DFT results

With GGA-PBEsol, we obtain for BaPtSn (P-6m2) (remark: without LO-TO splitting) a highest-frequency Γ mode without LO–TO splitting of 171 cm^-1.
Calculations on Al2AsSb (P-4m2) with LDA (remark: without LO-TO splitting) yield a highest-frequency Γ mode without LO–TO splitting of 361 cm^-1.
Calculations on rhombohedral Sc2GeSnO6 (R3, #146) with r²SCAN (remark: without LO-TO splitting) yield a highest-frequency Γ mode without LO–TO splitting of 644 cm^-1.
With MACE-MPA-0 (machine-learned potential), we obtain for rhombohedral Ga4N2PAs (R3m, #160) (remark: without LO-TO splitting) a highest-frequency Γ mode without LO–TO splitting of 438 cm^-1.
With MACE-MPA-0 (machine-learned potential), we obtain for orthorhombic Mg2Pd2Al (Immm, #71) (remark: without LO-TO splitting) a highest-frequency Γ mode without LO–TO splitting of 327 cm^-1.
With HSE, we obtain for Pd5In (R32) (remark: without LO-TO splitting) a highest-frequency Γ mode without LO–TO splitting of 202 cm^-1.
With rVV10, we obtain for PNO2F6 (Cmmm) (at 2 GPa) (remark: without LO-TO splitting) a highest-frequency Γ mode without LO–TO splitting of 2328 cm^-1.
Calculations on SiSSe (C2/m) (at 4 GPa) with LDA (remark: doubtful: it relaxed to a cell whose proportions differ from the given one's by over 8%; without LO-TO splitting) yield a highest-frequency Γ mode without LO–TO splitting of 583 cm^-1.
With r²SCAN, we obtain for AlB4N5 (Imm2) (+1% biaxial strain in the (001) plane) (remark: without LO-TO splitting) a highest-frequency Γ mode without LO–TO splitting of 1151 cm^-1.
Calculations on monoclinic CsAlSe2 (C2/c, #15) with PET-OMAD-S (machine-learned potential) (remark: without LO-TO splitting) yield a highest-frequency Γ mode without LO–TO splitting of 434 cm^-1.
With LDA, we obtain for Sr2Ge (Fm-3m) (remark: without LO-TO splitting) a highest-frequency Γ mode without LO–TO splitting of 123 cm^-1.
Calculations on In4Al3P4As3 (R3m) with GGA-PBEsol (remark: without LO-TO splitting) yield a highest-frequency Γ mode without LO–TO splitting of 440 cm^-1.
In experiments on GeSe (gamma, hexagonal layered, P63mc), the highest zone-centre phonon is 269 cm⁻¹ (Raman spectroscopy). With r2SCAN+rVV10, we obtain for trigonal GeSe (P3m1, #156) (remark: without LO-TO splitting) a highest-frequency Γ mode without LO–TO splitting of 267 cm^-1.
With r²SCAN, we obtain for trigonal MgCd7SSe7 (P3m1, #156) (-1% equibiaxial strain in (0001)) (remark: without LO-TO splitting) a highest-frequency Γ mode without LO–TO splitting of 310 cm^-1.
With GGA-PBEsol, we obtain for tetragonal BeZnSe2 (P-4m2, #115) (remark: without LO-TO splitting) a highest-frequency Γ mode without LO–TO splitting of 516 cm^-1.
Measurements on unstrained AlB2 (hexagonal AlB2-type, P6/mmm) find a highest zone-centre phonon of 980 cm⁻¹ (Raman scattering). Calculations on hexagonal AlB2 (P6/mmm, #191) (ε_[11-20] = +2.4%, uniaxial) with HSE (remark: doubtful; without LO-TO splitting) yield a highest-frequency Γ mode without LO–TO splitting of 1012 cm^-1.